Simulation summary

Crystal & Space group & Case & lab value & Functional & Remark & Calculated E$_{gap}$ [eV] \\
\hline
monoclinic HfPtPd$_2$Ge$_2$ & P2/m & - & - & GGA-PBEsol & - & 0.00 \\
orthorhombic CaHf$_2$O$_5$ & Cmcm & - & - & LDA & - & 4.72 \\
trigonal ordered Sn$_{0.5}$Ge$_{0.25}$Si$_{0.25}$ & P3m1 & uniaxial strain ∥ [0001]: +1% & - & LAK & - & 0.00 \\
tetragonal MgGaAlSe$_4$ & I$\bar{4}$ & pressurized to 4 GPa & - & HSE06 & - & 3.50 \\
tetragonal AlTaO$_4$ (aluminum orthotantalate) & P$\bar{4}$m2 & - & - & AM05 & - & 2.92 \\
ZnTe (zinc telluride) & - & (001) biaxial strain, ε = +2% & unstrained ZnTe (F-43m): band gap 2.26 eV & GW (G₀W₀@PBE) & - & 1.74 \\
orthorhombic K$_2$SbNbO$_6$ & Pmm2 & - & - & HSE06@PBE & - & 2.35 \\
orthorhombic AuBiF$_4$ & Cmmm & - & - & HSE06@PBE & - & 1.78 \\
fluorite-type magnesium difluoride & - & - & MgF2 (P42/mnm): band gap 12.4 eV (reflectance) & HSE06 & - & 8.70 \\
rhombohedral ordered LiCd$_{0.5}$Zn$_{0.5}$F$_3$ & R3 & (11$\bar{2}$0) biaxial strain, ε = -1% & - & vdW-DF2 & - & 3.97 \\
HfMoN2 & P-6m2 & at 3 GPa & - & GGA-PBEsol & - & 0.00 \\
cubic TiGe & F$\bar{4}$3m & - & - & GW (G₀W₀@PBE) & - & 0.49 \\
cubic ScMg$_3$ & Pm$\bar{3}$m & - & - & GGA-PBE & - & 0.00 \\
rhombohedral Mg$_2$SbBr & R$\bar{3}$m & - & - & r²SCAN & doubtful & 0.38 \\
orthorhombic ordered Zr$_{0.5}$Ti$_{0.5}$Si$_2$ & F222 & (010) biaxial strain, ε = +1.6% & - & optB86b-vdW & - & 0.00 \\
monoclinic Mo$_4$Re & C2/m & (001) biaxial strain, ε = +0.5% & - & LAK & - & 0.00 \\